Calculated properties

Cu2AlGaO4 (space group No. 13), (2,2) superlattice
functional: HSE
remark: doubtful
harmonic average of the effective mass of holes over crystal directions: 2.294 m0

VWO4 (space group P21/m), 4 + 4 superlattice
functional: GGA-PBEsol
net magnetic moment μ: 0.20 μB/atom

VMo2Si3C6 (space group P3m1)
functional: PET-MAD-S 1.6 (machine-learned potential)
average volume per atom: 11.3 Å^3/atom

Rb2TeSeS4 (space group No. 1)
functional: GGA-PBEsol
computed bandgap energy: 1.32 eV

PtAuNiGa (space group P4/nmm), 1 + 1 superlattice
functional: LDA
density of states within about 0.4 eV of the Fermi energy: 0.644 states/eV per atom

Sc4Hf2TlIn (space group P4/mmm), 3 + 3 superlattice
functional: r²SCAN
average volume per atom: 22.9 Å^3/atom

Rh2AlIn (space group No. 166), (4,4) superlattice
functional: r²SCAN
density: 9.653 g cm⁻³
average nearest-neighbor distance ⟨dNN⟩: 2.580 Å
a: 4.372 Å
unit-cell edge length c: 43.35 Å
mean bond length at the In site for 8-fold coordination: 2.750 Å
mean bond length at the Al site for 8-fold coordination: 2.629 Å

CeCoGeH (space group No. 129)
functional: MACE-MPA-0 (machine-learned potential)
E_form: -0.66 eV per atom

strontium trisulfide (space group No. 41)
functional: PET-MAD-S 1.6 (machine-learned potential)
E_form: -1.25 eV per atom

ω-Ta (space group P6/mmm)
functional: r2SCAN-L
density of states within about 0.4 eV of the Fermi energy: 1.006 states/eV per atom

Pd4Al3Ga3 (space group No. 13), (2,2) superlattice
functional: GGA-PBEsol
average volume per atom: 15.9 Å^3/atom

L1₁-ordered PtCu
functional: mBEEF
density of states within about 0.4 eV of the Fermi energy: 0.513 states/eV per atom

Mo3Ir (space group No. 223)
functional: r²SCAN
a: 4.968 Å
density: 13.01 g cm⁻³
average nearest-neighbor distance ⟨dNN⟩: 2.557 Å
mean bond length at the Ir site for 12-fold coordination: 2.777 Å
experimental value: a = 4.973 Å (Cr3Si type (A15))

Ba2Au3Al4As (space group No. 115)
functional: HSE
E_form: -0.61 eV per atom

cobalt digermanide (space group No. 140)
functional: r²SCAN
a: 5.709 Å
unit-cell edge length c: 5.028 Å
density: 8.276 g cm⁻³
average nearest-neighbor distance ⟨dNN⟩: 2.488 Å
mean bond length at the Ge site for 15-fold coordination: 2.860 Å
experimental value: CoGe2 (face-centered orthorhombic): density = 7.5 g/cm³

Cs2Cd2SbBi (space group P4mm)
functional: r²SCAN
density: 5.951 g cm⁻³
average nearest-neighbor distance ⟨dNN⟩: 3.290 Å
a: 5.033 Å
unit-cell edge length c: 9.049 Å
mean bond length at the Cs site for 9-fold coordination: 3.953 Å

alpha2-trititanium aluminide
functional: GGA-PBEsol
average volume per atom: 16.1 Å^3/atom
experimental value: volume = 16.72 Å³/atom (300 K, diffraction)

CdTiAlGa (space group No. 47), (3,3) superlattice
functional: r²SCAN
density: 6.384 g cm⁻³
average nearest-neighbor distance ⟨dNN⟩: 2.846 Å
a: 3.967 Å
lattice parameter b: 4.098 Å
unit-cell edge length c: 12.34 Å
mean bond length at the Ga site for 12-fold coordination: 2.873 Å

Ti4NiPt (space group No. 123), (1,1) superlattice
functional: GGA-PBEsol
E_form: -0.50 eV per atom

Zr4In2AlGa (space group No. 65), (1,1) superlattice
functional: PBEsol+SOC
density of states within about 0.4 eV of the Fermi energy: 0.709 states/eV per atom

ZrTiMn2Co2Ga2 (space group No. 115), (2,2) superlattice
functional: r²SCAN
remark: doubtful
computed bandgap energy: 0.00 eV

YRhIn2 (space group No. 63)
functional: GGA-PBEsol
average volume per atom: 21.0 Å^3/atom

Zr6Ge2N (space group P-31m)
functional: HSE
density of states within about 0.4 eV of the Fermi energy: 0.601 states/eV per atom

Nb3Sb (space group No. 223)
functional: HSE
density of states within about 0.4 eV of the Fermi energy: 0.445 states/eV per atom

Ni3Cd (space group P63/mmc)
functional: HSE
remark: doubtful: the cell isn't fully relaxed
E_form: 0.05 eV per atom

cubic inverse perovskite Ca3GeO
functional: r2SCAN+rVV10
computed bandgap energy: 0.23 eV
experimental value: Ca3GeO (Imma): band gap = 0.8 eV (powder, diffuse reflectance)

L12 Pt3Ag (space group Pm-3m)
functional: WC
density of states within about 0.4 eV of the Fermi energy: 0.906 states/eV per atom

MgSnSb2 (space group I-42d)
functional: LDA
remark: doubtful: it includes the strain energy of another functional's geometry
E_form: -0.11 eV per atom

HfSnTe4 (space group No. 156), (2,2) superlattice
functional: r²SCAN
average volume per atom: 33.8 Å^3/atom

Pt2Pd2SiGe (space group P4/nmm), 2 + 2 superlattice
functional: PET-OMat-S (machine-learned potential)
polycrystalline shear modulus in the Voigt-Reuss-Hill approximation: 36.07 GPa
Young's modulus (Voigt–Reuss–Hill average): 100.9 GPa
C11: 194.7 GPa
C12: 165.7 GPa
C13: 120.0 GPa
C33: 297.9 GPa

BaSrCaIn2Sb4 (space group No. 8), (1,1) superlattice
functional: MACE-MPA-0 (machine-learned potential)
average volume per atom: 33.8 Å^3/atom

anti-CdI2-type dititanium monoxide
functional: SevenNet-0 (machine-learned potential)
average volume per atom: 12.3 Å^3/atom